cubic Hf₃N₄ (space group No. 220)
functional: BEEF-vdW
elastic stiffness c33: 383 GPa
elastic stiffness c44: 105 GPa
elastic stiffness c66: 105 GPa

B2 NiAl (space group Pm-3m)
functional: r2SCAN
elastic stiffness c33: 234 GPa
elastic stiffness c44: 134 GPa
elastic stiffness c66: 134 GPa
observed: C44 112 GPa (B2, single crystal, 298 K)

alpha-Fe₂O₃
functional: r²SCAN+rVV10
elastic stiffness c33: 314 GPa
elastic stiffness c44: 83.9 GPa
elastic stiffness c66: 92.6 GPa
observed: C33 299.2 GPa (single crystal, 298 K, ultrasonic), C44 85.3 GPa (hematite, single crystal, natural crystal, slightly imperfect), C66 93.5 GPa (hematite, single crystal)

γ-CuI (space group F-43m)
functional: r²SCANh
elastic stiffness c33: 53.8 GPa
elastic stiffness c44: 22.2 GPa
elastic stiffness c66: 22.2 GPa
observed: C44 18.2 GPa (sphalerite)

perovskite KNiF₃
functional: PBEsol
elastic stiffness c33: 165 GPa
elastic stiffness c44: 35.0 GPa
elastic stiffness c66: 35.0 GPa

AlB2-type ScB₂
functional: PBEsol
elastic stiffness c33: 387 GPa
elastic stiffness c44: 195 GPa
elastic stiffness c66: 233 GPa

zinc-blende InAs (space group F-43m)
functional: PBE0
elastic stiffness c33: 87.1 GPa
elastic stiffness c44: 40.1 GPa
elastic stiffness c66: 40.1 GPa
observed: C44 39.59 GPa (zinc blende, 300 K)

MAX-phase V₂GeC
functional: r2SCAN
elastic stiffness c33: 303 GPa
elastic stiffness c44: 163 GPa
elastic stiffness c66: 84.6 GPa

cubic RbCaF₃
functional: HSE06
elastic stiffness c33: 108 GPa
elastic stiffness c44: 20.9 GPa
elastic stiffness c66: 20.9 GPa

CaSnO3 (space group Pnma)
functional: r²SCAN0
elastic stiffness c33: 290 GPa
elastic stiffness c44: 89.2 GPa
elastic stiffness c66: 108 GPa

cubic KNbO₃
functional: PBE
elastic stiffness c33: 380 GPa
elastic stiffness c44: 92.9 GPa
elastic stiffness c66: 92.9 GPa
observed: C44 90 GPa (cubic perovskite)

rock-salt HfC (space group Fm-3m)
functional: HSE06
elastic stiffness c33: 533 GPa
elastic stiffness c44: 195 GPa
elastic stiffness c66: 195 GPa
observed: C44 180 GPa (B1 NaCl, 298 K)

NbIr (space group P4/mmm)
functional: vdW-DF3-opt2
elastic stiffness c33: 459 GPa
elastic stiffness c44: 139 GPa
elastic stiffness c66: 49.7 GPa

pyrochlore Y2Ti2O7 (space group Fd-3m)
functional: r²SCAN+D3
elastic stiffness c33: 368 GPa
elastic stiffness c44: 108 GPa
elastic stiffness c66: 108 GPa
observed: C44 97.2 GPa (at room temperature, by resonant ultrasound spectroscopy, on a single crystal)

cubic MgO (space group No. 225)
functional: B3LYP
elastic stiffness c33: 286 GPa
elastic stiffness c44: 156 GPa
elastic stiffness c66: 156 GPa
observed: C44 154.8 GPa (300 K)

LaB6 (space group Pm-3m)
functional: PBE
elastic stiffness c33: 472 GPa
elastic stiffness c44: 88.9 GPa
elastic stiffness c66: 88.9 GPa
observed: C44 90.1 GPa (single crystal, 300 K, sound velocity)